Cs2TaCl4F2 (C2/m) by r2SCAN+rVV10 → calculated energy band gap 1.40 eV
Au5NbZr6 (Cmmm) by r2SCAN → calculated energy band gap 0.00 eV
Br5Cs2Tl (Pnma) by r2SCAN+rVV10 → calculated energy band gap 1.43 eV
CuGeS7Y3 (P6_3) by HSE06 → calculated energy band gap 2.86 eV; vs measured: band gap = 2.12 eV (hexagonal, approximate value)
Ge8Na15PSn (Cmcm) by HSE06 → calculated energy band gap 0.22 eV
N2PbS2 (P2_12_12_1) by r2SCAN+rVV10 → calculated energy band gap 1.17 eV
BaSe3Si (P2_1/c) by HSE06 → calculated energy band gap 3.21 eV
C3H14FInN2O6P2 (P-1) by r2SCAN+rVV10 → calculated energy band gap 5.68 eV
AsCl6CsSr (P312) by r2SCAN+rVV10 → calculated energy band gap 3.88 eV
AgBi2Sc (P4/nmm) by r2SCAN+rVV10 → calculated energy band gap 0.00 eV
divanadium pentoxide (V2O5) (Fdd2) by HSE06 → calculated energy band gap 4.34 eV; vs measured: V2O5 (Pmmn): optical gap = 2.31 eV (powder, diffuse reflectance)
Ba4Br2Si3 (P2_1/c) by HSE06 → calculated energy band gap 0.70 eV